## hexagonal YMgCo [P-62m]
r2SCAN meta-GGA results
V/N: 20.6 A^3/atom

## Fe2Rh5ZnB2 [P4/mbm]
r2SCAN meta-GGA results
V/N: 12.2 A^3/atom

## rhombohedral SrEu<sub>2</sub>(AsO<sub>4</sub>)<sub>2</sub> [R-3m]
r2SCAN meta-GGA results
V/N: 13.8 A^3/atom

## orthorhombic CdGa<sub>2</sub>Cl<sub>4</sub> [Pbam]
r²SCAN+rVV10 results
V/N: 26.6 A^3/atom

## orthorhombic Y<sub>3</sub>SeS<sub>2</sub> [Immm]
r2SCAN meta-GGA results
V/N: 22.0 A^3/atom

## monoclinic Ba<sub>4</sub>AsSeBr<sub>2</sub> [P2/m]
r²SCAN+rVV10 results
V/N: 36.5 A^3/atom

## trigonal HgInSeCl [P3m1]
r²SCAN+rVV10 results
V/N: 31.6 A^3/atom

## monoclinic La<sub>8</sub>IrPd<sub>2</sub> [C2/m]
r2SCAN meta-GGA results
V/N: 32.9 A^3/atom

## PdPt5Cu6 [P2/m]
r2SCAN meta-GGA results
V/N: 13.4 A^3/atom

## Sc3Ni8In [R3m]
r2SCAN meta-GGA results
V/N: 13.4 A^3/atom

## tetragonal NbOCl<sub>3</sub> [P4<sub>2</sub>/mnm]
r²SCAN+rVV10 results
V/N: 22.5 A^3/atom
observed: volume 23.40 Å³/atom (diffraction)

## Y4Pd3Ge [Pmm2]
r2SCAN meta-GGA results
V/N: 22.7 A^3/atom

## Nb2PSe10 [P21212]
r²SCAN+rVV10 results
V/N: 28.4 A^3/atom

## tetragonal Ba<sub>4</sub>MnSb<sub>4</sub> [P4<sub>2</sub>/nmc]
r²SCAN+rVV10 results
V/N: 39.6 A^3/atom

## tetragonal CoAl<sub>2</sub> [P4/mmm]
r2SCAN meta-GGA results
V/N: 14.6 A^3/atom

## Pt2Ge3 [P21/m]
r2SCAN meta-GGA results
V/N: 18.2 A^3/atom